Calculated properties

* K2SCl6 in Fm-3m: DD-RSH-CAM computed widest gap near the Fermi level 4.010 eV, computed gap between filled and empty levels 4.010 eV
* HgZn7S8 in No. 8: LMBJ computed widest gap near the Fermi level 2.773 eV, computed gap between filled and empty levels 2.773 eV
* Cd5B3O9Cl in No. 8: GW (G₀W₀@r²SCAN) computed widest gap near the Fermi level 3.545 eV, computed gap between filled and empty levels 3.545 eV
* Sc3In3Ga2N8 in No. 12, neutral In on the Sc site (In_{Sc}) (site 2 of 2), 48-site supercell: PBE0 computed widest gap near the Fermi level 3.111 eV, computed gap between filled and empty levels 3.111 eV
* NaHCN2 in Pbcm: hybrid DFT (HSE06) computed widest gap near the Fermi level 5.429 eV, computed gap between filled and empty levels 5.429 eV
* Ti2Sn3S6Se4 in P3m1, neutral S vacancy (site 2 of 6), 45-atom cell: PBEsol0 computed widest gap near the Fermi level 0.540 eV, computed gap between filled and empty levels 0.432 eV, largest spin moment on one atom 0.588 μB
* ZrSnS4, neutral vacant Zr site (Va_{Zr}) in a sheet, 36-site supercell: r²SCAN+D3(BJ)-ATM computed widest gap near the Fermi level 1.556 eV, computed gap between filled and empty levels 1.556 eV
* Mn2SCl2 in No. 12, substitutional Cr impurity at the Mn site (Cr_{Mn}), 1-in-12 replacement: hybrid DFT (HSE06) (remark: doubtful) computed widest gap near the Fermi level 2.778 eV
* CaLa2RuO6 in No. 14, neutral La self-interstitial (La_{i}), 40-site supercell: BEEF-vdW computed widest gap near the Fermi level 1.199 eV, computed gap between filled and empty levels 0.057 eV
* chalcopyrite ZnGeAs2 in I-42d: hybrid DFT (HSE06) computed widest gap near the Fermi level 1.057 eV, computed gap between filled and empty levels 1.057 eV; vs measured: band gap = 1.15 eV (chalcopyrite, 300 K)
* Te4O9 in R-3, As substituting for Te (6-fold site), 1 in 8: HSE06+D3(BJ) computed widest gap near the Fermi level 3.330 eV, computed gap between filled and empty levels 0.000 eV
* Cs2BeO2 in No. 12: r²SCAN+rVV10 computed widest gap near the Fermi level 2.854 eV, computed gap between filled and empty levels 2.854 eV
* chalcopyrite ZnSiP2: DFT (r2SCAN) computed widest gap near the Fermi level 1.546 eV, computed gap between filled and empty levels 1.546 eV; vs measured: band gap = 2.07 eV (experimental pseudodirect gap quoted from Landolt-Börnstein)
* CdTe in No. 136, substitutional I impurity at the Te site (I_{Te}), 1-in-16 replacement: MVS computed widest gap near the Fermi level 2.352 eV, computed gap between filled and empty levels 0.000 eV; vs measured: undoped CdTe (cubic, F-43m): band gap = 1.45 eV
* NiRhF6 in No. 148, substitutional Mg impurity at the Ni site (Mg_{Ni}), 1-in-4 replacement: HSEsol (remark: doubtful) computed widest gap near the Fermi level 1.840 eV
* Pb2SeTe in No. 59: DFT (r2SCAN) computed widest gap near the Fermi level 0.780 eV, computed gap between filled and empty levels 0.780 eV; vs measured: PbSe0.5Te0.5 (alloy, Fm-3m): band gap = 0.3 eV (300 K, optical gap)
* Pb5SnS3Se3 in No. 6, neutral Sn on the Pb site (Sn_{Pb}) (site 2 of 5), 24-site supercell: PBEsol0 computed widest gap near the Fermi level 0.950 eV, computed gap between filled and empty levels 0.950 eV
* KBaVF6 in No. 156, neutral K self-interstitial (K_{i}), 27-site supercell: hybrid DFT (HSE06) computed widest gap near the Fermi level 2.972 eV, computed gap between filled and empty levels 0.174 eV, net spin moment of the cell 7 μB, largest spin moment on one atom 2.181 μB
* MgHgSe2 in No. 1: hybrid DFT (HSE06) computed widest gap near the Fermi level 1.704 eV, computed gap between filled and empty levels 1.704 eV
* Mg3V2O8 in No. 64, substitutional Ag impurity at the Mg site (Ag_{Mg}) (site 2 of 2), 1-in-6 replacement: r²SCAN+D3(BJ) computed widest gap near the Fermi level 1.893 eV, computed gap between filled and empty levels 0.530 eV; vs measured: undoped Mg3V2O8 (Cmce): optical gap = 3.85 eV (fundamental absorption boundary, optical absorption)
* antifluorite Mg2Ge: hybrid DFT (HSE06) computed widest gap near the Fermi level 0.513 eV, computed gap between filled and empty levels 0.513 eV; vs measured: band gap = 0.55 eV (cubic)
* MgC2 in No. 136, substitutional Cd impurity at the Mg site (Cd_{Mg}), 1-in-16 replacement: MS-PBEl computed widest gap near the Fermi level 2.717 eV, computed gap between filled and empty levels 2.717 eV
* Cu2ZnSnSe4 in I-42m: HSE12 (remark: doubtful) computed widest gap near the Fermi level 0.962 eV; vs measured: Cu2ZnSnSe4 (tetragonal (kesterite or stannite), I-4): band gap = 0.95 eV (300 K, spectroscopic ellipsometry)
* rhombohedral BaCN2: r²SCAN0 computed widest gap near the Fermi level 4.146 eV, computed gap between filled and empty levels 4.146 eV